[PBEsol] MnFeH2 in P4/mmm (remark: the magnetic order is undecided): magnetic moment per atom = 0.00 μ_B/atom
[r2SCAN] Y2Zr5O10N2 in P-1: heat of formation = -3.43 eV atom⁻¹
[r2SCAN+rVV10] C3O2 in I-4m2, no spin: computed energy band gap = 2.77 eV
[DD-RSH-CAM with spin-orbit coupling] monoclinic InVO4 in C2/m: computed Eg^dir − Eg (DD-RSH-CAM) = 0.10 eV
[r2SCAN] NaCa2CuS3 in R3m: magnetic moment per atom = 0.00 μ_B/atom
[HSE06] silicon monoselenide in R3m: computed energy band gap = 0.15 eV
[HSE06] aluminium monotelluride in R3m: computed Eg^dir = 2.52 eV
[r2SCAN] CeCo4Al in Cmmm (remark: the magnetic order is undecided): magnetic moment per atom = 0.00 μ_B/atom [measured: CeCo4Al (alloy, P6/mmm): saturation moment per atom = 0.3333 μB (4 K, magnetisation to 9 T)]
[PBEsol+DMFT at 600 K with a fixed double counting, paramagnetic] La4CoFeTi2Ge2N6 in P-4m2, double counting: fixed, bands: pbesol, kelvin: 600: gap in the paramagnetic DMFT spectral function = 0.0 eV, effective mass enhancement from dynamical mean-field theory = 1.82, linear specific-heat coefficient γ (DMFT, per f.u.) = 20.2 mJ/(mol K²), maximum persistent local magnetic moment along one axis in the paramagnetic state (DMFT) = 1.02 Bohr magnetons, largest equal-time local moment along one axis in DMFT = 2.00 Bohr magnetons
[r2SCAN+rVV10] Hg3BeS4 in P42/mcm: magnetic moment per atom = 0.00 μ_B/atom
[r2SCAN] Mn2Au3 in I4/mmm: D_calc = 13.97 g/cm³, E_coh per atom = 3.67 eV atom⁻¹, total DOS at the Fermi energy = 0.268 per eV per atom
[r2SCAN+rVV10] CsRbKAuPb3Sn in P2_1/m: magnetic moment per atom = 0.00 μ_B/atom
[r2SCAN] ZrB8 in C2/m: mean atomic volume = 8.3 Å³ per atom
[r2SCAN+rVV10] AuSbO2 in P-1: mean atomic volume = 14.5 Å³ per atom
[r2SCAN+rVV10] FeTe4 in P2_1/c: mean atomic volume = 26.1 Å³ per atom
[PBEsol+DMFT at 600 K with U = 4.6 eV and a fixed double counting, paramagnetic] HfTi7 in Im-3m, u: 4.6, double counting: fixed, bands: pbesol, kelvin: 600: gap in the paramagnetic DMFT spectral function = 0.0 eV, effective mass enhancement from dynamical mean-field theory = 1.39, linear specific-heat coefficient γ (DMFT, per f.u.) = 62.5 mJ/(mol K²), maximum persistent local magnetic moment along one axis in the paramagnetic state (DMFT) = 0.47 Bohr magnetons, largest equal-time local moment along one axis in DMFT = 1.74 Bohr magnetons